Compound; Space group; Case; experimental value; Functional; Result
alpha-FSY; P4/nmm; -; a = 3.77, c = 6.8 Å (α (PbFCl type), X-ray powder diffraction), density = 4.79 g/cm³ (tetragonal PbFCl type, X-ray density); DFT (r2SCAN); "lattice constant a 3.777 Å; lattice constant c 6.820 Å; density 4.777 g/cm³; mean distance to the nearest neighbour 2.564 Å"
Hg3STe3Zn; R3m; +1.2% biaxial strain parallel to (11-20); -; HISS; "calculated smallest direct gap 0.749 eV; energy relative to the unstrained cell 2.268 meV/atom; mean in-plane stress, positive in tension 0.997 GPa"
BeSe2Zn; Pna21; under an applied pressure of 3 GPa; -; DFT (PBEsol); static dielectric constant 8.7
AlCaMgZn; F-43m; -; -; PET-MAD-S 1.6 (machine-learned potential); "longitudinal speed of sound in a polycrystal 4.757 km/s; transverse speed of sound in a polycrystal 2.581 km/s; elastic Debye temperature 309.9 K"
As2CsKMg2; P4mm; -; -; hybrid DFT (HSE06); calculated band gap 1.72 eV
KLaSSe; R3m; -; -; PET-OMat-S (machine-learned potential); "lowest optical phonon at the zone centre (negative if imaginary) 85.16 cm⁻¹; mean lattice thermal conductivity at 300 K 2.732 W/(m K); lattice thermal conductivity across the c axis at 300 K 3.506 W/(m K); lattice thermal conductivity along the c axis at 300 K 1.185 W/(m K); mean lattice thermal conductivity at 300 K with a single isotope of each element 2.756 W/(m K)"
WC-type MoP; -; -1% biaxial strain parallel to (11-20); unstrained MoP (P-6m2): volume = 14.35 Å³/atom (diffraction); DFT (PBEsol); volume 14.0 Å³ per atom
Al3Cu2Sc; P6/mmm; -; -; hybrid DFT (HSE06); volume 15.8 Å³ per atom